Experimentally, Co4N (Pm-3m) has an ordered moment of 1.48 μB (film, for Co, 300 K, XMCD). Calculations on Co4N (Pm-3m) with r²SCAN yield a density of states within about 0.2 eV of the Fermi level of 0.991 states/eV per atom, a spin polarisation near the Fermi level of -79.83 % and a largest spin moment on one atom of 2.074 μB.

Calculations on NbMo$_3$C$_2$N$_2$ (Pm) with BLYP yield a density of states within about 0.2 eV of the Fermi level of 0.285 states/eV per atom.

Calculations on TaZrS$_4$ (P2/m) with PBE+D3(BJ) yield a density of states within about 0.2 eV of the Fermi level of 0.341 states/eV per atom.

With LDA, we obtain for Ni$_2$Cu$_3$ (C2/m) (-2.4% (001) biaxial strain) (remark: doubtful) a density of states within about 0.2 eV of the Fermi level of 0.754 states/eV per atom.

Calculations on FeTaSe4 (Cmmm) with vdW-DF (remark: not the ground state) yield a density of states within about 0.2 eV of the Fermi level of 0.775 states/eV per atom, a spin polarisation near the Fermi level of -26.20 % and a largest spin moment on one atom of 1.567 μB.

In the lab, Au (Fm-3m) shows a shear modulus of 27 GPa, a Young's modulus of 79 GPa (annealed), a C11 of 186 GPa (single crystal, 298 K, adiabatic) and a C12 of 163.1 GPa (single crystal, 300 K, adiabatic). With r²SCAN, we obtain for gold (Au) (Fm$\bar{3}$m) a density of states within about 0.2 eV of the Fermi level of 0.272 states/eV per atom, a mean Fermi velocity of 14.25 10⁵ m/s, a shear modulus (Hill average) of 20.40 GPa, a Young's modulus (Hill average) of 58.62 GPa, an elastic constant C11 of 169.7 GPa and an elastic constant C12 of 145.9 GPa.

Calculations on TaZrSe$_3$Te (P3m1) with LDA yield a density of states within about 0.2 eV of the Fermi level of 0.589 states/eV per atom.

Calculations on IrPtGeSi (Pm) (+1.5% (001) biaxial strain) with LAK yield a density of states within about 0.2 eV of the Fermi level of 0.146 states/eV per atom.

Calculations on LaScSi (I4/mmm) (fixed LaScGe cell) with LDA yield a density of states within about 0.2 eV of the Fermi level of 1.283 states/eV per atom.

With r2SCAN+SOC, we obtain for zirconium monotelluride (ZrTe) (P$\bar{6}$m2) (+1.5% (0001) biaxial strain) (remark: doubtful) a density of states within about 0.2 eV of the Fermi level of 0.150 states/eV per atom.

Experiment gives unstrained InMnO3 (hexagonal manganite, P63cm) an ordered moment of 3.25 μB (for Mn, 1.5 K, neutron powder diffraction). Calculations on InMnO3 (P63/mmc) (-2.4% biaxial strain in the (0001) plane, other dimensions held) with PBE+U (remark: not the ground state) yield a density of states within about 0.2 eV of the Fermi level of 0.073 states/eV per atom, a spin polarisation near the Fermi level of 100 %, a largest spin moment on one atom of 3.432 μB, an energy relative to the unstrained cell of 17.24 meV/atom and a mean in-plane stress, positive in tension of -9.978 GPa.

With optB88-vdW, we obtain for La$_2$IrAuSi$_2$ (Imm2) (uniaxial [100] strain of +3%) a density of states within about 0.2 eV of the Fermi level of 0.664 states/eV per atom.

Calculations on RuFe$_2$Ni (P4/mmm) with PBE yield a density of states within about 0.2 eV of the Fermi level of 1.197 states/eV per atom, a mean Fermi velocity of 2.298 10⁵ m/s, a spin polarisation near the Fermi level of -11.24 % and a largest spin moment on one atom of 2.282 μB.

With LDA, we obtain for PtNiTe$_2$ (R3m) (+0.5% (0001) biaxial strain) a density of states within about 0.2 eV of the Fermi level of 0.506 states/eV per atom, a mean Fermi velocity of 6.960 10⁵ m/s, an energy relative to the unstrained cell of 0.529 meV/atom and a mean in-plane stress, positive in tension of 0.840 GPa.

Calculations on CoCu$_2$Al$_6$ (I4/mmm) (under 3 GPa) with PW91 yield a density of states within about 0.2 eV of the Fermi level of 0.417 states/eV per atom.

With LAK, we obtain for Ag$_2$Cu$_3$NiSn$_2$ (Amm2) (+1% (001) biaxial strain) a density of states within about 0.2 eV of the Fermi level of 0.379 states/eV per atom.

Calculations on bismuth monoselenide (BiSe) (P2$_1$/c) with PBEsol yield a density of states within about 0.2 eV of the Fermi level of 0.345 states/eV per atom.

With LAK, we obtain for Ti$_2$HfMoSi$_4$ (Pmm2) (under 6 GPa) (remark: doubtful) a density of states within about 0.2 eV of the Fermi level of 0.494 states/eV per atom.

Calculations on Hf3C2 (P63/mmc) with r²SCAN yield a density of states within about 0.2 eV of the Fermi level of 0.238 states/eV per atom.

With PBEsol, we obtain for CrPt2CoO4 (C2/m) (+1.5% biaxial strain in the (001) plane, other dimensions held) (remark: doubtful) a density of states within about 0.2 eV of the Fermi level of 0.218 states/eV per atom, a spin polarisation near the Fermi level of -2.13 %, a largest spin moment on one atom of 2.669 μB and an energy relative to the unstrained cell of 8.894 meV/atom.

With PBE, we obtain for Ni$_5$Pd$_3$ (I4/mmm) (+1% (001) biaxial strain) a density of states within about 0.2 eV of the Fermi level of 1.677 states/eV per atom, a spin polarisation near the Fermi level of -80.69 %, a largest spin moment on one atom of 0.853 μB, an energy relative to the unstrained cell of 1.489 meV/atom and a mean in-plane stress, positive in tension of 2.061 GPa.

With PBE, we obtain for rutile NbO2 (P42/mnm) a density of states within about 0.2 eV of the Fermi level of 0.522 states/eV per atom.

Calculations on CrRu2Al (Fm-3m) (on the lattice of CrFe2Al) with PBEsol yield a density of states within about 0.2 eV of the Fermi level of 0.600 states/eV per atom, a mean Fermi velocity of 2.751 10⁵ m/s, a spin polarisation near the Fermi level of 63.00 % and a largest spin moment on one atom of 0.746 μB.

With PBEsol, we obtain for tungsten carbide (WC) (R3m) a density of states within about 0.2 eV of the Fermi level of 0.421 states/eV per atom and a mean Fermi velocity of 4.493 10⁵ m/s.